* TlAg3O3 (space group Pbcm): r2SCAN meta-GGA density 8.54 g/cm³, energy above competing phases 23 meV/atom, cohesive energy 3.10 eV/atom, states at Fermi level 0.13 per eV per atom
* trigonal HfZr2Se4S2 (space group P-3m1, no. 164): r2SCAN+rVV10 formation energy -1.64 eV per atom
* monoclinic Be3SiO5 (space group P2_1, no. 4): r2SCAN meta-GGA calculated least direct gap 6.16 eV
* hexagonal Ni6Ge2Si (space group P-62m, no. 189), NM calculation: r2SCAN meta-GGA shear modulus 55 GPa, Young's modulus 149 GPa
* monoclinic LiB6S3 (space group C2/m, no. 12): DFT (PBE) shear modulus 72 GPa, Young's modulus 176 GPa
* rhombohedral Ni6CoO7 (space group R3m, no. 160): r2SCAN+U density 6.54 g/cm³, energy above competing phases 54 meV/atom
* triclinic Hg2TaBr6 (space group P-1, no. 2): r2SCAN+rVV10 density 6.55 g/cm³, energy above competing phases 5 meV/atom, cohesive energy 2.88 eV/atom
* ScAlN2 (space group P63mc): HSE06 hybrid DFT calculated band gap 4.19 eV
* rhombohedral LiVF3 (space group R32, no. 155): r2SCAN+rVV10 rise of pressure for each kelvin at fixed volume and 300 K by r2SCAN 4.37 MPa/K
* tetragonal KTlCl4 (space group I4_1/a, no. 88): HSE06 hybrid DFT calculated band gap 3.65 eV
* tetragonal UOI (space group P4/nmm, no. 129): r2SCAN+D4 largest atomic moment 2.30 μB, magnetisation 0.00 T, lead of parallel spins over the best other order -9 meV per magnetic atom
* hexagonal MnPdGa (space group P6_3/mmc, no. 194): r2SCAN meta-GGA largest atomic moment 4.02 μB, magnetisation 1.05 T, size of the spin polarisation at Fermi level 1 %
* rhombohedral BPH3F5 (space group R3m, no. 160): r2SCAN+D4 density 2.11 g/cm³
* rhombohedral LaBN2 (space group R-3m, no. 166): DFT (PBE) volume 16.9 Å³ per atom; vs experimental value: LaBN2 (P-1): volume 12.64 Å³/atom (diffraction)
* OsB (space group P-6m2): r2SCAN meta-GGA magnetic moment 0.00 μB per atom
* monoclinic Li5Cu3S4 (space group Pm, no. 6): PBEsol, at 300 K with vibrations volume at 300 K with vibrations by PBEsol 13.73 Å³ per atom